1. TiAu2In (Fm-3m): PET-OMAD-S (machine-learned potential) VRH shear modulus G 22.95 GPa, Hill Young's modulus E_H 65.11 GPa, elastic stiffness c11 139.7 GPa, elastic stiffness c12 130.1 GPa, elastic stiffness c44 55.68 GPa, polycrystalline Poisson's ratio ν (Hill average) 0.419
2. TiWC (P3m1): PET-OMat-S (machine-learned potential) VRH shear modulus G 108.8 GPa, Hill Young's modulus E_H 280.8 GPa, elastic stiffness c11 424.6 GPa, elastic stiffness c12 115.9 GPa, elastic stiffness c13 134.9 GPa, elastic stiffness c33 389.4 GPa
3. trigonal TaTi2C2N (P-3m1): PET-OMat-S (machine-learned potential) VRH shear modulus G 165.5 GPa, Hill Young's modulus E_H 410.9 GPa, elastic stiffness c11 481.6 GPa, elastic stiffness c12 155.4 GPa, elastic stiffness c13 163.9 GPa, elastic stiffness c33 453.6 GPa
4. cubic ordered Sc0.75In0.25N (Pm-3m): PET-OMAD-S (machine-learned potential) VRH shear modulus G 136.8 GPa, Hill Young's modulus E_H 333.6 GPa, maximum phonon frequency at Γ (simulation cell) 540.4 cm-1, formation energy referenced to the Fm-3m phases of ScN and InN 66.62 meV atom⁻¹, polycrystalline Poisson's ratio ν (Hill average) 0.219, aggregate compressional wave velocity V_P 8.314 km s⁻¹
5. B2 NiGa (Pm-3m): MACE-MPA-0 (machine-learned potential) VRH shear modulus G 35.33 GPa, Hill Young's modulus E_H 98.48 GPa, elastic stiffness c11 168.4 GPa, elastic stiffness c12 147.4 GPa, elastic stiffness c44 74.63 GPa, polycrystalline Poisson's ratio ν (Hill average) 0.394
6. AlBAs2 (R3m), -2.25% biaxial strain in the (0001) plane: PBEsol VRH shear modulus G 56.59 GPa, Hill Young's modulus E_H 143.1 GPa, elastic stiffness c11 173.4 GPa, elastic stiffness c12 50.33 GPa, elastic stiffness c13 58.60 GPa, elastic stiffness c33 240.4 GPa
7. tetragonal ordered NaMg0.5Zn0.5As (P-4m2): PET-OMAD-S (machine-learned potential) VRH shear modulus G 21.55 GPa, Hill Young's modulus E_H 53.96 GPa, maximum phonon frequency at Γ (simulation cell) 302.6 cm-1, formation energy referenced to the P4/nmm phases of NaMgAs and NaZnAs -8.499 meV atom⁻¹, polycrystalline Poisson's ratio ν (Hill average) 0.252, aggregate compressional wave velocity V_P 4.175 km s⁻¹
8. cubic SrI2 (strontium iodide) (Fm-3m): PBEsol VRH shear modulus G 8.08 GPa, Hill Young's modulus E_H 21.87 GPa, elastic stiffness c11 52.92 GPa, elastic stiffness c12 10.79 GPa, elastic stiffness c44 3.70 GPa
9. orthorhombic ordered Ge0.25Si0.75 (Fmm2): PBEsol VRH shear modulus G 42.14 GPa, Hill Young's modulus E_H 107.5 GPa, polycrystalline Poisson's ratio ν (Hill average) 0.275, estimated Vickers hardness (empirical correlation) 6.364 GPa, aggregate compressional wave velocity V_P 6.744 km s⁻¹, transverse sound velocity v_t of the polycrystalline aggregate 3.755 km s⁻¹
10. tetragonal ordered Sn0.25Si0.75 (P-4m2), +0.75% (001) biaxial strain: PBEsol VRH shear modulus G 46.58 GPa, Hill Young's modulus E_H 115.2 GPa, elastic stiffness c11 141.4 GPa, elastic stiffness c12 27.66 GPa, elastic stiffness c13 50.67 GPa
11. β-mercury sulfide: PBEsol VRH shear modulus G 15.45 GPa, Hill Young's modulus E_H 42.71 GPa, elastic stiffness c11 71.00 GPa, elastic stiffness c12 55.06 GPa, elastic stiffness c44 24.01 GPa, maximum phonon frequency at Γ (simulation cell) 270.5 cm-1 [lab value: C11 81.3 GPa (cubic), C12 62.2 GPa (β, 300 K), C44 26.4 GPa (β, 300 K)]
12. cubic Mg2Si (magnesium silicide) (Fm-3m): PBEsol VRH shear modulus G 46.82 GPa, Hill Young's modulus E_H 110.0 GPa, elastic stiffness c11 119.6 GPa, elastic stiffness c12 24.77 GPa, elastic stiffness c44 46.43 GPa, polycrystalline Poisson's ratio ν (Hill average) 0.175 [lab value: shear modulus 47.6 GPa (single crystal, isotropic average of measured single-crystal elastic constants), Young's modulus 120 GPa (antifluorite), C11 121 GPa (single crystal, 298 K, adiabatic), C12 22 GPa (single crystal, 298 K, adiabatic), C44 46.4 GPa (sound velocities), Poisson's ratio 0.18]
13. NbV3Fe4Sb4 (P-43m): PET-OMAD-S (machine-learned potential) VRH shear modulus G 43.60 GPa, Hill Young's modulus E_H 119.9 GPa, maximum phonon frequency at Γ (simulation cell) 326.6 cm-1, formation energy referenced to the F-43m phases of NbFeSb and VFeSb 8.775 meV atom⁻¹, polycrystalline Poisson's ratio ν (Hill average) 0.375, aggregate compressional wave velocity V_P 5.140 km s⁻¹
14. monoclinic Mg6BiAs3 (Cm): PET-OMAD-S (machine-learned potential) VRH shear modulus G 18.72 GPa, Hill Young's modulus E_H 49.38 GPa, maximum phonon frequency at Γ (simulation cell) 323.8 cm-1, formation energy referenced to the P-3m1 phases of Mg3Bi2 and Mg3As2 23.95 meV atom⁻¹, polycrystalline Poisson's ratio ν (Hill average) 0.319, aggregate compressional wave velocity V_P 4.089 km s⁻¹
15. hexagonal Ti2RuC (P63/mmc): MACE-MPA-0 (machine-learned potential) VRH shear modulus G 48.05 GPa, Hill Young's modulus E_H 132.6 GPa, elastic stiffness c11 313.4 GPa, elastic stiffness c12 136.3 GPa, elastic stiffness c13 112.1 GPa, elastic stiffness c33 301.0 GPa
16. trigonal ZrNbC2 (P-3m1): MACE-MPA-0 (machine-learned potential) VRH shear modulus G 101.4 GPa, Hill Young's modulus E_H 266.5 GPa, elastic stiffness c11 356.2 GPa, elastic stiffness c12 143.1 GPa, elastic stiffness c13 173.9 GPa, elastic stiffness c33 495.0 GPa [lab value: Zr0.5Nb0.5C (alloy, Fm-3m): Young's modulus 451 GPa (before irradiation)]
17. CoRuAl2 (P4/mmm): PBEsol VRH shear modulus G 123.9 GPa, Hill Young's modulus E_H 309.6 GPa, maximum phonon frequency at Γ (simulation cell) 422.0 cm-1, formation energy referenced to the Pm-3m phases of RuAl and CoAl -3.227 meV atom⁻¹, polycrystalline Poisson's ratio ν (Hill average) 0.250, aggregate compressional wave velocity V_P 7.177 km s⁻¹
18. trigonal CoTiAl3 (P3m1): PET-OMat-S (machine-learned potential) VRH shear modulus G 52.84 GPa, Hill Young's modulus E_H 136.5 GPa, elastic stiffness c11 172.5 GPa, elastic stiffness c12 98.08 GPa, elastic stiffness c13 55.43 GPa, elastic stiffness c33 219.3 GPa
19. cubic zinc selenide: Stillinger-Weber (force field) VRH shear modulus G 26.92 GPa, Hill Young's modulus E_H 70.61 GPa, energy relative to wurtzite 0.00 meV atom⁻¹, polycrystalline Poisson's ratio ν (Hill average) 0.312, aggregate compressional wave velocity V_P 4.324 km s⁻¹, transverse sound velocity v_t of the polycrystalline aggregate 2.261 km s⁻¹ [lab value: shear modulus 29.1 GPa, Young's modulus 70.3 GPa, Poisson's ratio 0.28 (polycrystal, CVD), longitudinal speed of sound 4.58 km/s, transverse speed of sound 2.46 km/s]
20. orthorhombic BN (boron nitride) (Fmm2), +1% (010) biaxial strain: rev-vdW-DF2 VRH shear modulus G 88.65 GPa, Hill Young's modulus E_H 215.0 GPa, energy difference ΔE with respect to the unstrained lattice 5.762 meV atom⁻¹, mean in-plane stress σ_∥ (positive = tensile) 10.19 GPa, polycrystalline Poisson's ratio ν (Hill average) 0.212 [lab value: unstrained BN (cubic, F-43m): shear modulus 405 GPa (polycrystal, 298 K, binderless sintered, grain size 2-12 um), Poisson's ratio 0.15; unstrained BN (phase not stated): Young's modulus 83 GPa (ceramic, hot-pressed, 5% porosity)]
21. cubic Hf4C3N (Pm-3m): PET-OMAD-S (machine-learned potential) VRH shear modulus G 172.1 GPa, Hill Young's modulus E_H 416.8 GPa, maximum phonon frequency at Γ (simulation cell) 577.5 cm-1, formation energy referenced to the Fm-3m phases of HfC and HfN -65.21 meV atom⁻¹, polycrystalline Poisson's ratio ν (Hill average) 0.211, aggregate compressional wave velocity V_P 5.966 km s⁻¹
22. rock-salt CsF (Fm-3m): PBEsol VRH shear modulus G 10.65 GPa, Hill Young's modulus E_H 28.07 GPa, elastic stiffness c11 48.77 GPa, elastic stiffness c12 14.27 GPa, elastic stiffness c44 7.63 GPa [lab value: shear modulus 9.61 GPa (NaCl structure, polycrystal, 298 K, Voigt-Reuss-Hill average of single-crystal constants, from single-crystal elastic constants), Young's modulus 25.41 GPa (NaCl structure, polycrystal, 298 K, Voigt-Reuss-Hill average of single-crystal constants, from single-crystal elastic constants), C11 44.06 GPa (NaCl structure), C12 13.8 GPa (NaCl structure, single crystal, 298 K, adiabatic, ultrasonic), C44 7.58 GPa (rocksalt)]
23. cubic ScNi2In (Fm-3m): PET-OMAD-S (machine-learned potential) VRH shear modulus G 50.60 GPa, Hill Young's modulus E_H 134.1 GPa, elastic stiffness c11 165.7 GPa, elastic stiffness c12 109.1 GPa, elastic stiffness c44 74.66 GPa, polycrystalline Poisson's ratio ν (Hill average) 0.325
24. tetragonal MoRuRhAl (P4mm): PET-OMat-S (machine-learned potential) VRH shear modulus G 110.8 GPa, Hill Young's modulus E_H 285.7 GPa, elastic stiffness c11 377.2 GPa, elastic stiffness c12 116.0 GPa, elastic stiffness c13 188.8 GPa, elastic stiffness c33 295.9 GPa
25. hexagonal TiWCo6 (P-6m2): PET-OMat-S (machine-learned potential) VRH shear modulus G 114.8 GPa, Hill Young's modulus E_H 293.2 GPa, elastic stiffness c11 387.6 GPa, elastic stiffness c12 151.8 GPa, elastic stiffness c13 120.3 GPa, elastic stiffness c33 408.5 GPa
26. cubic LuZnSn (F-43m): PET-OMAD-S (machine-learned potential) VRH shear modulus G 15.57 GPa, Hill Young's modulus E_H 43.20 GPa, elastic stiffness c11 97.93 GPa, elastic stiffness c12 46.66 GPa, elastic stiffness c44 11.02 GPa, polycrystalline Poisson's ratio ν (Hill average) 0.387
27. hexagonal close-packed magnesium: PET-OMAD-S (machine-learned potential) VRH shear modulus G 19.65 GPa, Hill Young's modulus E_H 49.76 GPa, elastic stiffness c11 62.88 GPa, elastic stiffness c12 25.17 GPa, elastic stiffness c13 18.91 GPa, elastic stiffness c33 67.66 GPa [lab value: shear modulus 17 GPa (hcp), Young's modulus 45 GPa (hcp, 298 K), C11 59.3 GPa (at room temperature, on a single crystal), C12 26.2 GPa (hexagonal, single crystal, 293 K, ultrasonic), C13 21.7 GPa, C33 61.5 GPa (hexagonal, single crystal, 298 K)]
28. diamond cubic silicon: PBEsol VRH shear modulus G 61.61 GPa, Hill Young's modulus E_H 151.7 GPa, elastic stiffness c11 156.7 GPa, elastic stiffness c12 62.39 GPa, elastic stiffness c44 73.69 GPa [lab value: shear modulus 65 GPa, Young's modulus 160 GPa (roughly), C11 165.7 GPa (diamond cubic, single crystal, 300 K, picosecond acoustics phonon imaging), C12 64 GPa (cubic, single crystal, 298 K), C44 79.5 GPa (diamond cubic, single crystal, 300 K, picosecond acoustics phonon imaging)]
29. cubic LiPtIn2 (Fm-3m): PET-OMAD-S (machine-learned potential) VRH shear modulus G 27.57 GPa, Hill Young's modulus E_H 75.36 GPa, elastic stiffness c11 105.6 GPa, elastic stiffness c12 88.54 GPa, elastic stiffness c44 57.12 GPa, polycrystalline Poisson's ratio ν (Hill average) 0.367
30. CuAu-type In0.5Ga0.5P: PBEsol VRH shear modulus G 40.48 GPa, Hill Young's modulus E_H 102.9 GPa, maximum phonon frequency at Γ (simulation cell) 340.4 cm-1, formation energy referenced to the F-43m phases of InP and GaP 24.39 meV atom⁻¹, polycrystalline Poisson's ratio ν (Hill average) 0.271, aggregate compressional wave velocity V_P 5.334 km s⁻¹
31. cubic KI (potassium iodide) (Fm-3m), under 2 GPa pressure: PET-OMAD-S (machine-learned potential) VRH shear modulus G 6.89 GPa, Hill Young's modulus E_H 18.66 GPa, elastic stiffness c11 52.68 GPa, elastic stiffness c12 5.64 GPa, elastic stiffness c44 2.01 GPa, polycrystalline Poisson's ratio ν (Hill average) 0.354 [lab value: KI (Fm-3m) at ambient pressure: shear modulus 5.96 GPa, Young's modulus 14 GPa, C12 4.5 GPa (ultrasonic pulse technique), Poisson's ratio 0.3; KI (NaCl structure, Fm-3m) at ambient pressure: C11 27.6 GPa (single crystal, 298 K, adiabatic, ultrasonic); KI (rocksalt, Fm-3m) at ambient pressure: C44 3.7 GPa]
32. CsCl-type IrAl: PBEsol VRH shear modulus G 98.75 GPa, Hill Young's modulus E_H 261.5 GPa, elastic stiffness c11 327.3 GPa, elastic stiffness c12 208.1 GPa, elastic stiffness c44 138.5 GPa, polycrystalline Poisson's ratio ν (Hill average) 0.324